Computed values

We ran PBEsol on Ti2P4Te (P-6m2) and found that its electronic density of states near the Fermi level (within about 0.2 eV) is 0.516 states/eV per atom.
We ran SevenNet-0 (machine-learned potential) on EuLi2Ag3 (Cmmm) and found that its K_0 is 44 GPa.
When Sc3Co5B2 (P4/mbm) is calculated with PBE, the net spin moment is 0.00 μ_B/atom.
When ordered In0.5Ga0.5P (P3m1) (P3m1 chemical order, 25% hetero-pairs) is calculated with LDA, the a-axis lattice constant is 3.948 Å, the c lattice constant is 13.08 Å, the ρ is 4.639 g/cm^3 and the mean nearest-neighbour distance is 2.397 Å.
When AuAlTe2 (P3m1) (-1.2% biaxial strain in the (0001) plane) is calculated with PBE, the electronic density of states near the Fermi level (within about 0.2 eV) is 0.281 states/eV per atom and the mean magnitude of the group velocity on the Fermi surface is 3.186 10⁵ m/s.
When In3BP4 (P-43m) (under 0.5 GPa) is calculated with GLLB-SC, the CBM effective mass is 0.27 mₑ.
We ran rVV10 on ScSnGeSbSe5 (P3m1) (biaxially strained by +2% in the (0001) plane) and found that its m_h* (harmonic average over directions) is 0.440 mₑ, its energy difference ΔE with respect to the unstrained lattice is 5.727 meV/atom and its average in-plane stress (tensile positive) is 1.710 GPa.
We ran PW91 on SiO2 (P6222) and found that its theoretical minimum direct band gap is 5.804 eV. As measured, SiO2 (P42/mnm) has an optical gap of 8.75 eV (single crystal, 290 K, optical absorption threshold).
When CSi2O6 (C2) is calculated with r2SCAN, the CBM effective mass is 0.52 mₑ.
We ran PBE on CsRbPb2I6 (P4/mmm) and found that its formation enthalpy is -1.23 eV/atom.
We ran SevenNet-l3i5 (machine-learned potential) on TlPbBr3 (Pm-3m) and found that its formation enthalpy is -0.92 eV/atom.
When Ag4CuNiSn2 (Pm) (biaxially strained by -1.2% in the (001) plane) is calculated with PBE, the atomic volume is 17.5 Å^3/atom.
When Cd2HgZnS4 (P3m1) (P3m1 order with 30% unlike pairs) is calculated with PBEsol, the CBM effective mass is 0.08 mₑ.
When LaNbO4 (P-4m2) (on the lattice of LuNbO4) is calculated with r2SCAN, the theoretical E_gap is 1.29 eV. In experiments on LaNbO4 (C2/c), the optical gap is 4.35 eV (from a fit that allows for excitons, at an unstated temperature, by diffuse reflectance, on a powder).
We ran PBE+U on Li3Mn4NiO8 (C2/m) and found that its formation enthalpy is -2.02 eV/atom.
When NaPbAs (P42/mmc) is calculated with PBEsol, the ρ is 5.610 g/cm^3, the mean nearest-neighbour distance is 2.780 Å, the a-axis lattice constant is 5.246 Å, the c lattice constant is 6.564 Å and the mean distance between the sodium site and the 2 closest atoms is 2.623 Å.
When LaFe2AsN (Cmcm) (biaxially strained by -1% in the (100) plane) is calculated with MACE-MPA-0 (machine-learned potential), the atomic volume is 14.3 Å^3/atom.
We ran r2SCAN on GaAl2P3 (I-4m2) (on the lattice of GaAl2As3) and found that its CBM effective mass is 0.19 mₑ.
When Mn3Co (P4/mmm) is calculated with PBE (remark: doubtful), the atomic volume is 11.7 Å^3/atom.
We ran PBE on TiTaC2 (P4/mmm) (remark: without LO-TO splitting) and found that its highest phonon wavenumber at q = 0 (without LO–TO splitting) is 623 1/cm.
When Se5Te (C2) (biaxially strained by -3% in the (010) plane) is calculated with PBE0@PBE (remark: doubtful: the step to a band edge, which was taken from another method's bands, may not hold here), the theoretical E_gap is 1.17 eV.
When GeSi4C (P3m1) is calculated with PET-OMAD-S (machine-learned potential), the atomic volume is 17.2 Å^3/atom.
When ordered Mo0.25W0.75S2 (Imm2) (biaxially strained by -1% in the (010) plane) is calculated with PBE+D3(BJ), the m_h* (harmonic average over directions) is 0.703 mₑ, the energy difference ΔE with respect to the unstrained lattice is 3.485 meV/atom and the average in-plane stress (tensile positive) is -3.094 GPa.
We ran PBEsol on In4P2AsSb (P-42m) and found that its formation enthalpy is -0.13 eV/atom.
We ran PBE on MoSn2 (P6222) (remark: without LO-TO splitting) and found that its highest phonon wavenumber at q = 0 (without LO–TO splitting) is 201 1/cm.
We ran r2SCAN+rVV10 on CoPbH3 (Cmcm) (biaxially strained by +2.4% in the (010) plane) and found that its atomic volume is 11.5 Å^3/atom.
We ran PBE on ordered Sn0.5Si0.5O2 (C2) (biaxially strained by +1.2% in the (010) plane) and found that its CBM effective mass is 0.64 mₑ.
When a two-dimensional crystal of HfNbSeSTe2 is calculated with PBEsol, the mean nearest-neighbour distance is 2.623 Å, the vertical distance between the top and bottom atoms is 3.841 Å, the a-axis lattice constant is 7.180 Å, the b is 12.47 Å and the mean distance between the niobium site and the 6 closest atoms is 2.630 Å.
When NiAs-type PtBi is calculated with PET-OMAD-S (machine-learned potential) (remark: without LO-TO splitting), the highest phonon wavenumber at q = 0 (without LO–TO splitting) is 167 1/cm.
When CuIn4 (I4/mmm) is calculated with LDA, the theoretical E_gap is 0.00 eV.
We ran PBEsol on RhCuAl4 (P4/mmm) (under 5 GPa) and found that its electronic density of states near the Fermi level (within about 0.2 eV) is 0.449 states/eV per atom.
When strontiofluorite (SrF2) (biaxially strained by +1.2% in the (110) plane) is calculated with PBEsol (remark: without LO-TO splitting), the highest phonon wavenumber at q = 0 (without LO–TO splitting) is 285 1/cm. In the lab, unstrained SrF2 (fluorite, Fm-3m) shows a highest zone-centre phonon of 383 cm⁻¹ (300 K).